DFT results

Pt3NiSi4 (P21/m)
functional: r²SCAN
volume: 14.3 Å³/atom

Ni2ZnGa, slab cut parallel to the (110) plane, about 8 Å thick, with Pb for the outermost Ga
functional: r²SCAN
DOS near EF (about ±0.2 eV): 0.562 states/eV per atom

cubic tungsten(VI) oxide, neutral W-site vacancy (VW), 32-atom cell
functional: PBE
net μ_spin per cell: 6 Bohr magnetons
largest single-site spin moment (m_max): 0.734 Bohr magnetons

Y2SiGeO7 (Cm)
functional: TPSS
conduction-band effective mass: 0.48 mₑ

RuNi2Si6(100) surface (I4/mmm), 5.8 Å film
functional: r²SCAN
DOS near EF (about ±0.2 eV): 0.426 states/eV per atom

Ti5CN4 (C2/m), neutral N-site vacancy (VN) (site 1 of 2), 30-atom cell
functional: r²SCAN
DOS near EF (about ±0.4 eV): 0.362 states/eV per atom

TaVP2(010) surface (Imm2), 4.9 Å film
functional: PBE
mean nearest-neighbor separation: 2.392 Å
slab thickness d between the centres of the outermost atoms: 3.396 Å
shortest interatomic contact: 2.326 Å

ordered AcOBr0.25Cl0.75 (I4mm)
functional: MACE-MPA-0+D3(BJ) (machine-learned potential)
max. Γ phonon freq. (computed cell): 495.5 cm⁻¹
formation energy referenced to the P4/nmm phases of AcOCl and AcOBr: 5.38 meV per atom

Ti3Zn3N (Fd-3m), neutral Ti-site vacancy (VTi), 28-atom cell
functional: PBE
DOS near EF (about ±0.4 eV): 0.660 states/eV per atom

Si2CGe(110) surface (Pmc21), 6.0 Å film
functional: PBE
surface energy: 0.86 J/m2

Cu2PBr (R3m)
functional: PET-MAD-S 1.6 (machine-learned potential)
volume: 19.5 Å³/atom

1T-PtS2 (P-3m1), sheet, 2 layers
functional: GLLB-SC
calculated energy band gap: 1.38 eV
experimental value: PtS2 (1T layered, P-3m1): band gap 1.03 eV (few layers, film, 3.8 nm, 77 K, STS)

Ga2AlSb3(11-20) surface (P3m1), 4.4 Å film
functional: LDA
ionization energy: 4.97 eV

Ca2NiH4 (Cmmm)
functional: r²SCAN
DOS near EF (about ±0.4 eV): 0.289 states/eV per atom

CoAg (P-6m2), (11-20) surface, 6.7 Å film
functional: PBEsol
mean nearest-neighbor separation: 2.440 Å
slab thickness d between the centres of the outermost atoms: 5.717 Å
shortest interatomic contact: 2.205 Å

Al2O3, (0001) film, about 9 Å thick
functional: r2SCAN+D3(BJ)
calculated energy band gap: 5.69 eV